Simulation summary

crystal; symmetry; case; functional; remark; result; experiment
orthorhombic CoSbO4; F222; -; r2SCAN+U; -; "site magnetic moment (max.) 2.99 μB; volume magnetization μ_0M 0.00 T; lowest energy among non-FM spin configurations, referenced to FM -167.4 meV per magnetic atom"; -
PmSI; Pmmn; -; rev-vdW-DF2; 4f moments left out; net spin moment 0.00 μB/atom; -
monoclinic Mo2FeO7; C2/c; -; r2SCAN+U; -; minimum of the donor d character at the valence band edge and the acceptor d character at the conduction band edge 56 %; -
wolframite-type TaGaO4; P2/c; -; DFT (PBE); -; computed VBM–CBM gap 3.45 eV; band gap = 4.61 eV (powder, diffuse reflectance)
Np3Ni20B6; Fm-3m; -; r2SCAN meta-GGA; the magnetic order is undecided; "site magnetic moment (max.) 2.96 μB; volume magnetization μ_0M 0.37 T; abs((N_↑ − N_↓)/(N_↑ + N_↓)) at E_F 15 %"; -
rhombohedral NbOsLi2O6; R3; -; r2SCAN meta-GGA; -; "site magnetic moment (max.) 1.24 μB; volume magnetization μ_0M 0.00 T; lowest energy among non-FM spin configurations, referenced to FM -91.7 meV per magnetic atom"; -
trigonal CoTlIO6; P312; -; r2SCAN+U; the magnetic order is undecided; net spin moment 0.00 μB/atom; -
hexagonal CuLi6AsS2; P6_3/mmc; -; r2SCAN meta-GGA; -; net spin moment 0.00 μB/atom; -
orthorhombic V5MnO6; Pmm2; -; r2SCAN+U; -; "crystal density 5.52 g/cm^3; energy relative to competing phases 25 meV/atom"; -
rhombohedral Zr3HfRb2O9; R3m; -; r2SCAN meta-GGA; -; formation energy -3.30 eV per atom; -
monoclinic VIn2CoO6; Pc; -; r2SCAN+U; -; formation energy -1.90 eV per atom; -
triclinic HfLiI4; P-1; -; HSE06 hybrid DFT; -; computed direct band gap 1.22 eV; -
FeOF; Cm; -; HSE06 hybrid DFT; -; average volume per atom 11.1 Å3/atom; -
triclinic Co3Rb3F14; P-1; -; r2SCAN+U; -; average volume per atom 15.0 Å3/atom; -
tetragonal Nb2Ta6ZrS; P4/nmm; no spin; DFT (PBE); -; "crystal density 12.53 g/cm^3; cohesive energy 7.49 eV per atom; total DOS at the Fermi energy 1.17 per eV per atom"; -
rhombohedral Y3S2F2; R-3m; -; r2SCAN+rVV10; -; formation energy -2.90 eV per atom; -
stannite-type ZnAg2GeS4; -; -; DD-RSH-CAM with spin-orbit coupling; -; computed VBM–CBM gap 2.17 eV; band gap = 2.5 eV (tetragonal)
triclinic ClF; P1; no spin; r2SCAN+rVV10; -; average volume per atom 22.4 Å3/atom; -
monoclinic SnPbF4; P2_1; -; r2SCAN meta-GGA; -; formation energy -2.46 eV per atom; -
hexagonal CdPdLu; P-62m; -; r2SCAN meta-GGA; -; net spin moment 0.00 μB/atom; -
Th3C16; C2; no spin; r2SCAN+rVV10; -; average volume per atom 11.5 Å3/atom; -
rock-salt SrTe; -; -; r2SCAN meta-GGA; -; "crystal density 4.74 g/cm^3; energy relative to competing phases -338 meV/atom; cohesive energy 4.07 eV per atom"; density = 4.83 g/cm³ (rock-salt), cohesive energy = 660 kJ/mol (heats of formation)
tetragonal Ga5NiNp; P4/mmm; -; r2SCAN meta-GGA; -; magnitude of ΔV per incorporated Li atom 9.1 Å³; -
orthorhombic BiNaO3; Pnma; -; r2SCAN meta-GGA; -; "crystal density 7.20 g/cm^3; energy relative to competing phases 33 meV/atom; cohesive energy 3.62 eV per atom"; BiNaO3 (R-3): density = 6.5 g/cm³ (given as relative density)
tetragonal Nb2Rb2O5S; P4mm; -; r2SCAN+rVV10; -; net spin moment 0.00 μB/atom; -
orthorhombic NiLa2O4; Cmce; -; r2SCAN+U; -; "crystal density 6.96 g/cm^3; energy relative to competing phases 10 meV/atom"; NiLa2O4 (Fmmm): density = 7.02 g/cm³ (powder, 298 K, from literature cell parameters, X-ray density)
MnCoIrSi; P21/m; -; r2SCAN meta-GGA; -; average volume per atom 12.4 Å3/atom; -
K2SrPb; P63/mmc; -; r2SCAN+rVV10; -; bulk modulus B_0 14 GPa; -
hexagonal ScAuO2; P6_3/mmc; -; HSE06 hybrid DFT; -; computed direct band gap 2.97 eV; -
orthorhombic BaSi6ON8; Imm2; -; r2SCAN meta-GGA; -; "crystal density 3.77 g/cm^3; energy relative to competing phases -9 meV/atom; cohesive energy 5.99 eV per atom"; -
tetragonal TiSiO4; I4_1/amd; -; r2SCAN+U; -; net spin moment 0.00 μB/atom; -
LiCuFe2S4; I-4; -; r2SCAN meta-GGA; -; "crystal density 3.45 g/cm^3; cohesive energy 4.07 eV per atom"; -